* ordered Hg<sub>0.25</sub>Mg<sub>0.75</sub>Se<sub>0.75</sub>Te<sub>0.25</sub> (space group P3m1): B3LYP+SOC calculated minimum direct band gap 1.196 eV
* CuNbO<sub>3</sub> (space group C2/m), +2.4% biaxial strain in (001), no Poisson relaxation: r2SCAN+D3(BJ) calculated minimum direct band gap 1.170 eV [observed: unstrained CuNbO3 (C2/m): smallest direct gap 2.09 eV (powder, diffuse reflectance)]
* InAlO3 (space group R3m), -2.4% biaxial strain in the (11-20) plane: r2SCAN0 calculated minimum direct band gap 5.466 eV
* CdSe (space group P21/m), at 1.5 GPa: r²SCAN calculated minimum direct band gap 0.709 eV [observed: CdSe (α, P63mc) at ambient pressure: band gap 1.74 eV (298 K)]
* ordered W<sub>0.5</sub>Mo<sub>0.5</sub>S<sub>1.5</sub>Te<sub>0.5</sub> (space group P3m1): HSE03 calculated minimum direct band gap 0.865 eV
* BaO<sub>6</sub>Ta<sub>2</sub> (space group Pbam): HISS calculated minimum direct band gap 5.905 eV, directional harmonic mean hole mass ⟨1/m<sub>h</sub>*⟩⁻¹ 1.647 m0, G<sub>VRH</sub> 76.59 GPa, Hill Young's modulus E<sub>H</sub> 195.2 GPa, ν<sub>VRH</sub> 0.274, aggregate compressional wave velocity V<sub>P</sub> 5.543 km/s [observed: BaO6Ta2 (tetragonal, P4/mbm): band gap 3.8 eV]
* Ac2Lu2Te5S (space group Cm), -2.4% biaxial strain in the (010) plane, other dimensions held: HSE calculated minimum direct band gap 1.228 eV, strain-induced change in total energy 14.89 meV atom⁻¹, mean in-plane stress (negative in compression) -3.190 GPa
* ordered Sn<sub>0.5</sub>Si<sub>0.5</sub>O<sub>2</sub> (space group I-4), -2.4% uniaxial strain parallel to [100]: HSE calculated minimum direct band gap 5.447 eV, strain-induced change in total energy 1.723 meV atom⁻¹, longitudinal stress in uniaxial tension (+) or compression (−) -0.908 GPa
* cubic LiSbZn: DFT-LDA calculated minimum direct band gap 0.622 eV
* ordered In<sub>0.2</sub>Ga<sub>0.8</sub>N (space group R3m): HSE calculated minimum direct band gap 1.836 eV [observed: In0.2Ga0.8N (alloy, P63mc): band gap 2.58 eV (film, 51 nm, band-edge photoluminescence peak)]
* ordered ZnSe<sub>0.125</sub>Te<sub>0.875</sub> (space group P3m1): GW (G₀W₀@r2SCAN) calculated minimum direct band gap 1.863 eV
* Ag<sub>2</sub>CdGeS<sub>2</sub>Se<sub>2</sub> (space group Fmm2): HLE17 calculated minimum direct band gap 0.909 eV
* RbHgScF6 (space group P312), +2.4% uniaxial strain along [11-20], other dimensions held: HSE calculated minimum direct band gap 5.369 eV
* RbInF2Cl2 (space group P4/mmm): HSE calculated minimum direct band gap 5.091 eV, median optical transition energy E<sub>med</sub> 12.09 eV
* CuH<sub>6</sub>IrK<sub>2</sub> (space group P-3m1): PBEsol0+SOC calculated minimum direct band gap 3.934 eV
* zinc blende MgSe (space group F-43m), biaxial ε<sub>∥</sub> = -1.2%, (111) plane: HSE calculated minimum direct band gap 3.644 eV [observed: unstrained MgSe (zincblende, F-43m): band gap 4.0 eV]